Calculated properties

We ran GW (G0W0 from PBE) on AlScN2 in C2/m, monoclinic and found that its calculated energy band gap is 1.95 eV.

When zinc-blende GaSb in F-43m (+3% biaxial strain in the (001) plane) is calculated with PBE, the lowest optical-branch frequency at the BZ center (negative for an imaginary mode) is 205.4 cm^-1.

When VTa2N3 in R32, rhombohedral is calculated with SevenNet-l3i5 (machine-learned potential), the modulus of rigidity (Hill average) is 126.7 GPa, the Young's modulus (Voigt–Reuss–Hill average) is 326.4 GPa, the stiffness matrix element C11 is 407.1 GPa, the stiffness matrix element C12 is 205.8 GPa, the stiffness matrix element C13 is 116.2 GPa and the stiffness matrix element C33 is 630.1 GPa.

When Th2N2Se in I4/mmm, tetragonal (with the lattice vectors of Th2N2Te) is calculated with PBEsol, the electron effective mass m* is 0.31 m₀.

When Li4NbAu3O8 in C2/m is calculated with SevenNet-l3i5 (machine-learned potential), the mean atomic volume is 12.2 Å³ per atom.

We ran PBEsol on brannerite-type MnV2O6 in C2/m (-3% biaxial strain in the (010) plane, other dimensions held) and found that its max. atomic spin moment ms is 4.001 μ_B and its average in-plane stress (tensile positive) is -7.757 GPa.

We ran PBEsol on TiZrN2 in P4/mmm, tetragonal and found that its DOS near EF (about ±0.2 eV) is 0.412 states/eV per atom, its average Fermi velocity is 7.320 10⁵ m/s, its modulus of rigidity (Hill average) is 176.7 GPa, its Young's modulus (Voigt–Reuss–Hill average) is 436.9 GPa, its stiffness matrix element C11 is 497.5 GPa and its stiffness matrix element C12 is 206.5 GPa.

We ran PBEsol on NbTa2C3 in Immm, orthorhombic (under uniaxial strain of -3.6% in the [100] direction, other dimensions fixed) and found that its DOS near EF (about ±0.2 eV) is 0.301 states/eV per atom, its ΔE vs. the undeformed cell is 29.87 meV per atom and its longitudinal stress in uniaxial tension (+) or compression (−) is -25.09 GPa.

We ran BLYP+D3 on In3GaSe2S2 in R3m and found that its mean atomic volume is 28.0 Å³ per atom.

We ran PBE0@PBE on Si2GeO6 in C2, monoclinic (uniaxially strained by -1.5% along [100]) and found that its calculated smallest direct gap is 7.498 eV.

When GaIn2P3 in Imm2, orthorhombic is calculated with LDA (remark: without LO-TO splitting), the maximum zone-center phonon frequency (no LO-TO splitting) is 371 cm^-1.

When WNiO4 in Cmmm, orthorhombic (AFM stacking of FM (001) layers) is calculated with rev-vdW-DF2, the max. atomic spin moment ms is 1.280 μ_B and the relative energy E_rel (FM-initialized state taken as zero) is 6.28 meV per Ni atom. In experiments on WNiO4 (P2/c), the ordered moment is 2.25 μB (single crystal, for Ni, single-crystal neutron diffraction).

When AlGaIn2O6 in P-6m2, hexagonal (at 6 GPa) is calculated with PBE, the a-axis lattice constant is 3.294 Å, the unit-cell parameter c is 11.99 Å, the calculated density is 6.223 g/cm³, the mean NN distance is 1.963 Å, the shortest bond length from O to its first coordination sphere is 1.867 Å and the maximum first-shell O–neighbour separation r_max is 2.185 Å.

When VTiLa2O6 in Fm-3m, cubic is calculated with PBEsol, the DOS near EF (about ±0.2 eV) is 0.423 states/eV per atom and the spin polarization near the Fermi level is 25.46 %.

We ran PBE on NiPd2RuGe2 in P-4m2, tetragonal (+0.5% isotropic strain within the (001) plane) and found that its DOS near EF (about ±0.2 eV) is 0.757 states/eV per atom.

We ran HSE06@PBE on In2AlAsSb2 in Imm2 (at 1.5 GPa) and found that its calculated energy band gap is 0.70 eV.

We ran PBEsol on NiRu2Ge2Si in P3m1, trigonal (at 12 GPa) and found that its relative volume variation is -4.840 %.

We ran PBE on SnGe2O6 in C2, monoclinic (-1.2% isotropic strain within the (001) plane) and found that its mean atomic volume is 15.4 Å³ per atom.

We ran PBE on InGaAsSb in Pmm2 and found that its θD from the mean sound velocity is 236.7 K.

We ran r2SCAN on NiPdSi2 in P4mm, tetragonal (at 4.5 GPa) and found that its calculated energy band gap is 0.00 eV.

We ran PET-MAD-S 1.6 (machine-learned potential) on Ga2PAs in R3m, rhombohedral (R3m ordering, 38% unlike pairs) and found that its mean atomic volume is 21.5 Å³ per atom.

We ran PBE+U on FeCdLi2O3 in P42/mnm, tetragonal and found that its ΔEf is -1.65 eV atom⁻¹.

We ran PBEsol on Sc5GaN6 in Amm2, orthorhombic (-1.5% isotropic strain within the (001) plane) and found that its mh* (harmonic average over directions) is 0.372 m₀, its ΔE vs. the undeformed cell is 4.736 meV per atom and its average in-plane stress (tensile positive) is -3.899 GPa.

We ran PET-OMat-S (machine-learned potential) on W2CrCN2 in Amm2, orthorhombic (remark: without LO-TO splitting) and found that its maximum zone-center phonon frequency (no LO-TO splitting) is 738 cm^-1.